Ti5C4N (space group Immm, no. 71) by DFT-r2SCAN -> lattice constant a 3.052 Å, b-axis lattice constant 4.307 Å, c lattice constant 15.26 Å, ρ_calc 4.990 g/cm³, average nearest-neighbor distance 2.144 Å, smallest first-neighbour distance of nitrogen 2.153 Å
Sr2Nb2O7 (space group Cmc21), -4.5% biaxial strain in the (001) plane by DFT-r2SCAN -> lattice constant a 3.786 Å, b-axis lattice constant 25.69 Å, c lattice constant 6.064 Å, ρ_calc 5.327 g/cm³, average nearest-neighbor distance 1.988 Å, smallest first-neighbour distance of oxygen 1.797 Å [experiment: Sr2Nb2O7 (Cmc21): a = 3.933, b = 26.726, c = 5.683 Å (diffraction, on the paper's own axes); unstrained Sr2Nb2O7 (Cmc21): density 5.1 g/cm³ (X-ray density)]
Mn2Tl14O9 (space group P3, no. 143) by PBE+U -> lattice constant a 9.287 Å, c lattice constant 8.693 Å
C10H9BrClNO2 (space group P21, no. 4), external pressure of 8 GPa by HSE06+D3 -> lattice constant a 5.429 Å, b-axis lattice constant 6.973 Å, c lattice constant 10.71 Å, ρ_calc 2.391 g/cm³, average nearest-neighbor distance 1.186 Å, smallest first-neighbour distance of carbon 1.076 Å [experiment: C10H9BrClNO2 (P21): a = 5.928, b = 7.668, c = 11.353 Å (single crystal, 110 K, single-crystal X-ray diffraction, on the paper's own axes)]
Sn2Si4GeC (space group Pm, no. 6) by DFT-r2SCAN -> lattice constant a 6.726 Å, b-axis lattice constant 3.900 Å, c lattice constant 6.793 Å, ρ_calc 4.316 g/cm³, average nearest-neighbor distance 2.205 Å, β angle of the conventional unit cell 110.3 degrees
MgCaSr2Cl8 (space group Cmmm, no. 65) by DFT-HSE06 -> lattice constant a 9.141 Å, b-axis lattice constant 9.177 Å, c lattice constant 8.398 Å, ρ_calc 2.466 g/cm³, average nearest-neighbor distance 2.641 Å, smallest first-neighbour distance of chlorine 2.533 Å
HgPb2S2Cl2 (space group C2/m, no. 12) by DFT-HSE06 -> lattice constant a 14.23 Å, b-axis lattice constant 4.275 Å, c lattice constant 9.060 Å, ρ_calc 5.608 g/cm³, average nearest-neighbor distance 2.631 Å, β angle of the conventional unit cell 126.3 degrees
ZrMnZn3Hg (space group R3m), +0.8% uniaxial strain along [0001] by DFT-PBEsol -> lattice constant a 5.008 Å, c lattice constant 13.12 Å, ρ_calc 9.488 g/cm³, average nearest-neighbor distance 2.651 Å, smallest first-neighbour distance of mercury 2.603 Å, distance from Hg to its farthest first-shell neighbor 2.996 Å